Q: What does HISS+SOC give for the IrPt(100) surface (P4/nmm, no. 129) (8.2 Å thick layer)?
A: The calculated band gap is 0.00 eV.

Q: What does DFT-r2SCAN give for the Ti$_{3}$TaGa$_{2}$C$_{2}$(11-20) surface (P3m1, no. 156) (7.6 Å thick layer)?
A: The surface energy σ is 2.62 J/m².

Q: What does PBEsol+DMFT give for a neutral Se vacancy (next to 3 Mn) in LiZrMn$_{2}$Se$_{6}$ (P-3m1, no. 164) (30-atom supercell)?
A: The highest long-lived on-site d-electron moment in the paramagnetic (PM) phase is 3.996 μ_B and the maximum equal-time d-shell moment is 4.099 μ_B.

Task: estimate the DFT-r2SCAN result for FePt$_{4}$Ni$_{7}$ (P-1, no. 2).
Answer: a-axis lattice constant 5.195 Å, lattice parameter b 5.792 Å, c-axis lattice parameter 5.800 Å, crystallographic density D$_{x}$ 13.87 g cm⁻³, average nearest-neighbor distance 2.519 Å and minimum nearest-neighbour distance 2.508 Å

Task: estimate the SevenNet-0 (machine-learned potential) result for substitutional Mn on the Co site in inverse Heusler Fe$_{2}$CoGe (1 in every 8 substituted).
Answer: substitution energy 0.03 eV

Q: What does DFT-r2SCAN give for substitutional Si on the As site (6-fold site) in SrCaZnAs$_{2}$ (Cmc2$_{1}$, no. 36) (1 in every 12 substituted)?
A: The a-axis lattice constant is 4.286 Å, the lattice parameter b is 16.61 Å, the c-axis lattice parameter is 7.047 Å, the mean dopant-site bond length (CN = 2) is 2.442 Å and the volume change per atom is -0.028 %.

Q: What does HSEsol give for substitutional Se on the Br site in YHBrI (P6$_{3}$mc, no. 186) (1 in every 8 substituted) (remark: doubtful)?
A: The calculated largest eigenvalue gap in the neighborhood of the Fermi level is 3.174 eV, the net spin magnetic moment per cell is 0.996 μ_B and the largest local spin magnetic moment μ$_{spin}$ is 0.401 μ_B.

Q: What does r2SCAN+SOC give for the Ga$_{3}$NAsSb(010) surface (Imm2, no. 44) (7.8 Å thick layer)?
A: The work function is 3.94 eV.

Task: estimate the DFT-r2SCAN result for substitutional Ca on the Mg site in MgMo$_{3}$S$_{4}$ (P-1, no. 2) (1 in every 4 substituted).
Answer: substitution energy -1.32 eV

Q: What does DFT-HSE06 give for the Ru$_{2}$ZnO$_{6}$(001) surface (P4$_{2}$/mnm, no. 136) (9.1 Å thick layer)?
A: The mean density of states in a window of roughly ±0.2 eV centred on E$_{F}$ is 0.094 states/eV per atom.

Task: estimate the DFT-r2SCAN result for substitutional Ni on the Pd site (5-fold site) in Y$_{2}$Pd$_{3}$ZnSi$_{4}$ (P-4m2, no. 115) (1 in every 12 substituted).
Answer: mean density of states in a window of roughly ±0.4 eV centred on E$_{F}$ 0.311 states/eV per atom

Q: What does DFT-r2SCAN give for a neutral P vacancy (site 1 of 2) in Ga3P2As (P63mc) (36-atom cell)?
A: The average displacement of first-nearest-neighbor atoms away from the defect site is -0.212 Å and the maximum host-atom displacement is 0.527 Å.

Task: estimate the DFT-PBEsol result for the rock-salt PbPo(001) surface (9.9 Å thick layer).
Answer: surface energy σ 0.26 J/m²

Q: What does DFT-PBEsol give for substitutional N on the O site (site 3 of 3) in Na$_{2}$TeO$_{3}$ (P2$_{1}$/c, no. 14) (1 in every 24 substituted)?
A: The substitution energy is 5.05 eV.

Task: estimate the rVV10 result for NbMoSe$_{4}$ (Pmma, no. 51).
Answer: formation energy per atom -0.68 eV atom⁻¹

Q: What does DFT-r2SCAN give for the (010) surface of VWMo2Si8 (Cmm2) (11.7 Å film)?
A: The surface energy σ is 2.47 J/m².

Task: estimate the DFT-PBEsol result for Ba$_{2}$GeO$_{2}$Te$_{2}$ (P2$_{1}$/m, no. 11).
Answer: formation energy per atom -1.77 eV atom⁻¹

Task: estimate the DFT (LDA) result for a neutral Sn vacancy (site 1 of 2) in β-LiSn (Li-rich limit, 24-atom supercell) (remark: doubtful: it includes the strain energy of another functional's geometry).
Answer: E$_{form}$ 0.57 eV

Task: estimate the PET-OMat-S (machine-learned potential) result for L10 AuCu (P4/mmm, no. 123).
Answer: V/N 14.9 Å3/atom
In the lab, it shows a volume of 14.39 Å³/atom (diffraction).

Task: estimate the DFT-r2SCAN result for Y$_{3}$C (R-3m, no. 166).
Answer: a-axis lattice constant 3.598 Å, c-axis lattice parameter 27.57 Å, crystallographic density D$_{x}$ 4.492 g cm⁻³, average nearest-neighbor distance 2.758 Å and minimum nearest-neighbour distance 2.477 Å

Task: estimate the WC result for substitutional Si on the Al site (site 3 of 3) in Ca$_{2}$Pd$_{3}$Al$_{4}$Ge (P-4m2, no. 115) (25% Si-doped).
Answer: mean density of states in a window of roughly ±0.4 eV centred on E$_{F}$ 0.450 states/eV per atom

Task: estimate the HISS result for the Co$_{3}$Al$_{4}$(11-20) surface (R3m, no. 160) (4.1 Å thick layer).
Answer: calculated band gap 0.00 eV

Task: estimate the r2SCAN+SOC result for the (010) surface of Sc2AgGa2 (C2/m) (8.5 Å film).
Answer: mean density of states in a window of roughly ±0.2 eV centred on E$_{F}$ 0.789 states/eV per atom

Task: estimate the PBEsol+D3(BJ) result for the Ga$_{2}$SiS(110) surface (I-42d, no. 122) (7.8 Å thick layer) (remark: doubtful: it includes the strain energy of another functional's geometry).
Answer: surface energy σ 0.98 J/m²

Task: estimate the HISS result for the ReCr$_{2}$O$_{6}$(001) surface (P4$_{2}$/mnm, no. 136) (9.0 Å thick layer).
Answer: largest local spin magnetic moment μ$_{spin}$ 2.590 μ_B

Task: estimate the DFT-HSE06 result for Sr$_{5}$Au$_{4}$Ge (P4/mmm, no. 123).
Answer: mean density of states in a window of roughly ±0.4 eV centred on E$_{F}$ 0.497 states/eV per atom

Q: What does PET-OMat-S (machine-learned potential) give for PtNiF$_{2}$ (R-3m, no. 166)?
A: The wavenumber of the lowest-lying optical phonon at the Brillouin zone centre (negative if imaginary) is 12.91 cm-1.

Task: estimate the DFT-r2SCAN result for the PbCd$_{2}$STe$_{2}$(11-20) surface (P3m1, no. 156) (9.3 Å thick layer).
Answer: electron affinity (EA) 3.36 eV

Q: What does optB88-vdW give for Ti$_{2}$PdSi$_{2}$ (P4/mbm, no. 127)?
A: The mean density of states in a window of roughly ±0.4 eV centred on E$_{F}$ is 0.608 states/eV per atom.

Q: What does DFT-r2SCAN give for the Ba$_{2}$Zr$_{3}$O$_{8}$(110) surface (C2/m, no. 12) (17.2 Å thick layer)?
A: The electron affinity (EA) is 1.03 eV.

Task: estimate the DFT-HSE06 result for Pb$_{5}$MgTeSe$_{3}$S$_{2}$ (I4mm, no. 107).
Answer: crystallographic density D$_{x}$ 7.276 g cm⁻³, average nearest-neighbor distance 2.863 Å, a-axis lattice constant 6.130 Å, c-axis lattice parameter 36.18 Å, mean S NN distance 2.627 Å and mean Te NN distance 2.995 Å

Q: What does HSE12s give for the TaW$_{5}$(100) surface (C2/m, no. 12) (19.0 Å thick layer)?
A: The work function is 4.08 eV.